* GeSiO$_{4}$ in Cmmm, under +1.12% shear between [001] and [100]: r²SCAN (remark: without LO-TO splitting) maximum zone-center phonon frequency (no LO-TO splitting) 906 cm^-1
* MgKAs in P4/nmm: PBE (remark: without LO-TO splitting) maximum zone-center phonon frequency (no LO-TO splitting) 289 cm^-1
* TaTiC$_{2}$ in P4/mmm: PET-OMat-S (machine-learned potential) (remark: without LO-TO splitting) maximum zone-center phonon frequency (no LO-TO splitting) 622 cm^-1
* MoW$_{2}$GeSi$_{5}$ in I4mm: PET-MAD-S 1.6 (machine-learned potential) (remark: without LO-TO splitting) maximum zone-center phonon frequency (no LO-TO splitting) 440 cm^-1
* cubic TiSrO$_{3}$ in Pm$\bar{3}$m, -1.5% uniaxial deformation along [001]: AM05 (remark: without LO-TO splitting) maximum zone-center phonon frequency (no LO-TO splitting) 560 cm^-1; vs experimental value: unstrained TiSrO3 (cubic perovskite, Pm-3m): highest zone-centre phonon 546 cm⁻¹ (earlier experimental reports)
* FeTeSe in Pmn2$_{1}$, -1.5% uniaxial deformation along [010]: PBE (remark: without LO-TO splitting) maximum zone-center phonon frequency (no LO-TO splitting) 279 cm^-1
* ReCr$_{3}$Si$_{4}$ in R3: MACE-MPA-0 (machine-learned potential) (remark: without LO-TO splitting) maximum zone-center phonon frequency (no LO-TO splitting) 428 cm^-1
* MnRh2Ge in Fm-3m, on the lattice of MnCo2Ge: PBE (remark: without LO-TO splitting) maximum zone-center phonon frequency (no LO-TO splitting) 322 cm^-1
* PdCoMn$_{2}$ in P4/mmm: PET-OMat-S (machine-learned potential) (remark: without LO-TO splitting) maximum zone-center phonon frequency (no LO-TO splitting) 274 cm^-1
* WS2, sheet, +1.6% biaxial strain in its plane: Stillinger-Weber (force field) (remark: without LO-TO splitting) maximum zone-center phonon frequency (no LO-TO splitting) 487 cm^-1
* zircon-type ScPO$_{4}$, (001) biaxial strain, ε$_{∥}$ = +1%, ε$_{⊥}$ = 0: PBEsol (remark: without LO-TO splitting) maximum zone-center phonon frequency (no LO-TO splitting) 1040 cm^-1
* Ca4As2S in P3m1: SevenNet-0 (machine-learned potential) (remark: without LO-TO splitting) maximum zone-center phonon frequency (no LO-TO splitting) 287 cm^-1
* Cd2STe in P3m1, +1.5% biaxial strain in the (0001) plane: Stillinger-Weber (force field) (remark: without LO-TO splitting) maximum zone-center phonon frequency (no LO-TO splitting) 340 cm^-1
* Cd$_{2}$Ge in Fm$\bar{3}$m: PET-OMat-S (machine-learned potential) (remark: without LO-TO splitting) maximum zone-center phonon frequency (no LO-TO splitting) 95 cm^-1
* AgCd in Pm$\bar{3}$m: r²SCAN (remark: without LO-TO splitting) maximum zone-center phonon frequency (no LO-TO splitting) 129 cm^-1
* Zr$_{3}$Sr$_{2}$BaO$_{9}$ in P$\bar{3}$m1: MACE-MPA-0 (machine-learned potential) (remark: without LO-TO splitting) maximum zone-center phonon frequency (no LO-TO splitting) 780 cm^-1
* PbSrF4 in R-3m, on the lattice of BaSrF4: PET-MAD-S 1.6 (machine-learned potential) (remark: without LO-TO splitting) maximum zone-center phonon frequency (no LO-TO splitting) 279 cm^-1
* AlGaInP$_{3}$ in P3m1, -0.75% uniaxial deformation along [1$\bar{1}$00]: PBE (remark: without LO-TO splitting) maximum zone-center phonon frequency (no LO-TO splitting) 422 cm^-1
* TaLi$_{2}$SbO$_{6}$ in R$\bar{3}$: MACE-MPA-0+D3(BJ) (machine-learned potential) (remark: without LO-TO splitting) maximum zone-center phonon frequency (no LO-TO splitting) 832 cm^-1
* Ti$_{6}$ZrN$_{7}$ in C2/m: PET-OMAD-S (machine-learned potential) (remark: without LO-TO splitting) maximum zone-center phonon frequency (no LO-TO splitting) 617 cm^-1
* AlCuNb$_{2}$ in Pmmm, (001) biaxial strain, ε$_{∥}$ = +2%, ε$_{⊥}$ = 0: r²SCAN (remark: without LO-TO splitting) maximum zone-center phonon frequency (no LO-TO splitting) 329 cm^-1
* K$_{2}$HF in P4/mmm: PBEsol (remark: without LO-TO splitting) maximum zone-center phonon frequency (no LO-TO splitting) 652 cm^-1
* Sr3HfMn2O9 in P4mm: PET-OMat-S (machine-learned potential) (remark: without LO-TO splitting) maximum zone-center phonon frequency (no LO-TO splitting) 698 cm^-1
* Na3As in Fm-3m: SevenNet-0+D3(BJ) (machine-learned potential) (remark: without LO-TO splitting) maximum zone-center phonon frequency (no LO-TO splitting) 184 cm^-1
* Al$_{2}$PAs in R3m, P = 3 GPa: PBEsol (remark: without LO-TO splitting) maximum zone-center phonon frequency (no LO-TO splitting) 435 cm^-1
* ZnHgS$_{2}$ in P3m1: SevenNet-0 (machine-learned potential) (remark: without LO-TO splitting) maximum zone-center phonon frequency (no LO-TO splitting) 299 cm^-1
* purple plague (Al$_{2}$Au) in Fm$\bar{3}$m: r²SCAN (remark: without LO-TO splitting) maximum zone-center phonon frequency (no LO-TO splitting) 264 cm^-1
* Li$_{3}$As in I4/mmm, using the Li$_{3}$Sb cell parameters: optB88-vdW (remark: without LO-TO splitting) maximum zone-center phonon frequency (no LO-TO splitting) 295 cm^-1
* AlRu$_{3}$ in Fm$\bar{3}$m: LDA (remark: without LO-TO splitting) maximum zone-center phonon frequency (no LO-TO splitting) 312 cm^-1
* ZrTe$_{2}$ in P$\bar{3}$m1: PBE+D3(BJ) (remark: without LO-TO splitting) maximum zone-center phonon frequency (no LO-TO splitting) 224 cm^-1
* NiPd$_{2}$MoGe$_{2}$ in P$\bar{4}$m2: MACE-MPA-0 (machine-learned potential) (remark: without LO-TO splitting) maximum zone-center phonon frequency (no LO-TO splitting) 243 cm^-1
* Hf$_{3}$SSe$_{5}$ in P3m1, P = 1 GPa: PBE+D3(BJ) (remark: without LO-TO splitting) maximum zone-center phonon frequency (no LO-TO splitting) 307 cm^-1